PBE gives a two-dimensional structure of ordered BiSbTe<sub>1.5</sub>Se<sub>1.5</sub> (biaxial strain ε<sub>∥</sub> = +1.6%) an elastic strain energy of 3.014 meV atom⁻¹ and an average in-plane stress (tensile positive) of 1.034 N/m.
r2SCAN+SOC predicts that Pb<sub>2</sub>Pd<sub>3</sub>Ge (R-3m, rhombohedral) has an average DOS within approximately ±0.2 eV of the Fermi level of 0.480 states/eV per atom.
MACE-MPA-0 (machine-learned potential) predicts that Cr<sub>3</sub>MoAs<sub>4</sub> (P2/m, monoclinic) (remark: doubtful: it relaxed to a cell whose proportions differ from the given one's by over 8%) has a formation energy from the elements of -0.1 eV/atom.
In experiments on unstrained ScN (Fm-3m), the volume is 10.94 Å³/atom (diffraction). RPBE gives rock-salt ScN (Fm-3m) (+3% uniaxial strain along [001]) an atomic volume of 12 Å³ per atom.
PBEsol gives GaAlO<sub>3</sub> (R-3, rhombohedral) (ordering with R-3 symmetry, 62% of pairs unlike) a formation energy from the elements of -2.5 eV/atom.
PBEsol gives Mn<sub>2</sub>ZnTe<sub>3</sub> (P-3m1, trigonal) a total magnetic moment per atom of 1.3 μB per atom.
PBEsol predicts that ordered In<sub>0.5</sub>Sc<sub>0.5</sub>N (P3m1, trigonal) has a ρ of 5.330 g/cm³, an average nearest-neighbor distance of 2.108 Å, a cell length a of 3.561 Å, a c lattice constant of 10.65 Å and a ⟨d<sub>NN</sub>⟩ (Sc site, 4-fold coordination) of 2.096 Å.
HSE06 gives a two-dimensional structure of SnSe a theoretical min. direct gap of 1.237 eV.
LDA predicts that Y<sub>2</sub>CrMnO<sub>6</sub> (P-6m2, hexagonal) has a total magnetic moment per atom of 0.7 μB per atom.
In the lab, Ni (Fm-3m) shows a volume of 10.94 Å³/atom (diffraction). PBE predicts that hcp Ni (P6<sub>3</sub>/mmc, hexagonal) (in the ferromagnetic phase) has an atomic volume of 11 Å³ per atom.
PET-OMat-S (machine-learned potential) predicts that ordered Si<sub>0.5</sub>Ge<sub>0.5</sub> (R-3m, rhombohedral) has an atomic volume of 22 Å³ per atom.
PBE gives Nb<sub>2</sub>Ru<sub>3</sub>Ag (R-3m, rhombohedral) an atomic volume of 16 Å³ per atom.